According to DFT-HSE06, KClO₄ (I4₁/a) has a computed smallest direct gap of 7.81 eV. In experiments on KClO4 (Pnma), the band gap is 6.0 eV (approximate value).
According to DFT-r2SCAN, IrMnP (Pnma) has a density of 11.21 g/cm³, a formation energy ΔEcp relative to the most competing phases of 15 meV/atom, a crystal binding energy relative to isolated atoms of 5.19 eV/atom and a density of states at the Fermi level of 0.41 per eV per atom.
According to r2SCAN linear response, FeRbSBr₂ (Pbcm) (transition: Néel) has a linear-response Curie–Weiss temperature ΘCW of -1321 K, a spin-wave bandwidth (linear response) of 162 meV and a spin-wave speed c from linear-response exchange parameters of 83.3 km s⁻¹.
According to DFT-r2SCAN, CuBaRbC₄ (I4mm) has an enthalpy of formation of 0.16 eV/atom.
At the DFT-r2SCAN level, InNi₄Mg (F4̄3m) shows an enthalpy of formation of -0.13 eV/atom.
At the DFT-PBE level, Si₇C (I4̄2m) shows a V/N of 17.4 Å³ per atom.
According to DFT-r2SCAN, Ru₂ScSi₂ (Pbcm) (spin-unpolarized) has a shear modulus of elasticity of 83 GPa and a modulus of elasticity in tension of 219 GPa.
At the PBE+U level, Mn₂LiF₆ (Pc) shows a maximum local magnetic moment of 4.15 Bohr magnetons, a saturation magnetisation μ_0M_s of 0.94 T and an energy advantage of parallel spin alignment over the best alternative arrangement of 3 meV per magnetic atom.
At the DFT-HSE06 level, AuBa₂I₅ (C2/m) shows a V/N of 51.5 Å³ per atom.
According to r2SCAN+U, double perovskite RuCrSr₂O₆ (Fm3̄m) has an enthalpy of formation of -2.47 eV/atom.
According to DFT-r2SCAN, spinel VFe₂O₄ has a density of 5.08 g/cm³, a formation energy ΔEcp relative to the most competing phases of 63 meV/atom, a crystal binding energy relative to isolated atoms of 5.54 eV/atom and a density of states at the Fermi level of 0.33 per eV per atom.
At the r2SCAN+U level, TcCrLiO₄ (Pc) shows a V/N of 10.3 Å³ per atom.
At the DFT-r2SCAN level, Fe₄YB (P6/mmm) shows a maximum local magnetic moment of 2.80 Bohr magnetons, a saturation magnetisation μ_0M_s of 1.24 T, an absolute spin polarisation at the Fermi level of 6 % and an energy advantage of parallel spin alignment over the best alternative arrangement of 24 meV per magnetic atom.
At the DFT-HSE06 level, TlCl (Cmcm) shows a computed smallest direct gap of 3.19 eV. In the lab, TlCl (CsCl structure, Pm-3m) shows a smallest direct gap of 3.41 eV (4.2 K, X6+ to X6-).
According to DFT-PBE, Be₆Sc₅Si₆ (P3̄1m) has a computed energy gap of 0.00 eV.
According to DFT-r2SCAN, IrSi₃BAs₄ (P1) has a density of 6.21 g/cm³, a formation energy ΔEcp relative to the most competing phases of 16 meV/atom and a crystal binding energy relative to isolated atoms of 4.60 eV/atom.
At the DFT-r2SCAN level, Al₅PtCoLa (Imm2) shows a V/N of 17.9 Å³ per atom.
At the DFT-r2SCAN level, CsGaHP3O10 (P2/c) shows a net spin moment of 0.00 μB/atom.
According to r2SCAN+rVV10, La₂SrSe₄ (I4̄2d) has a density of 5.97 g/cm³, a formation energy ΔEcp relative to the most competing phases of -17 meV/atom and a crystal binding energy relative to isolated atoms of 5.41 eV/atom.
At the DFT-HSE06 level, alpha-Ta₂SrO₆ shows a computed energy gap of 4.84 eV. Measurements on Ta2SrO6 (Pnma) find a band gap of 4.4 eV (orthorhombic).
According to r2SCAN+rVV10, RhC₄N₃ (Fmmm) has an enthalpy of formation of 0.58 eV/atom.
At the r2SCAN+U fit to orders level, MnRbCl₄ (R3̄) (transition: Curie) shows a θCW (fit to energies of magnetic configurations) of 395 K, a magnon bandwidth from energy mapping of 98 meV and a Dsw (energy-mapping method) of 222 meV Å².
At the DFT-r2SCAN level, GaAgTl₂F₆ (R3̄) shows a V/N of 15.9 Å³ per atom.
At the r2SCAN+rVV10 level, Cs₃TeI (Pm3̄m) shows a net spin moment of 0.00 μB/atom.
At the DFT-HSE06 level, Hg₂AgBr₅ (Cm) shows a computed smallest direct gap of 2.36 eV.
At the r2SCAN with spin-orbit coupling, self-consistent level, AlIr₂Fe₂ (I4/mmm) shows a magnetic anisotropy energy density K calculated self-consistently with r²SCAN of 11.92 MJ/m³ and an E_MCA per magnetic atom (self-consistent r2SCAN+SOC) of 1.229 meV.
According to DFT-PBE, Ba₂GeSe₄ (P2₁/m) has a net spin moment of 0.00 μB/atom.
At the r2SCAN+rVV10 level, CuAu2TaTe4 (P-42m) shows an enthalpy of formation of -0.23 eV/atom.
At the DFT-r2SCAN level, AlReSi (P4/nmm) shows a density of 9.89 g/cm³, a formation energy ΔEcp relative to the most competing phases of -126 meV/atom and a crystal binding energy relative to isolated atoms of 5.79 eV/atom.
According to r2SCAN+U, Cr₂Au₃F₁₂ (P3̄1m) has an enthalpy of formation of -1.92 eV/atom.
According to DFT-r2SCAN, ZnLa₂BaO₅ (I4/mcm) has a V/N of 15.3 Å³ per atom. As measured, ZnLa2BaO5 (I4/mcm) has a volume of 15.37 Å³/atom (diffraction).
At the DFT-PBE level, NiCsCl₃ (P6₃/mmc) shows a V/N of 28.1 Å³ per atom. As measured, NiCsCl3 (P63/mmc) has a volume of 25.93 Å³/atom (100 K, diffraction).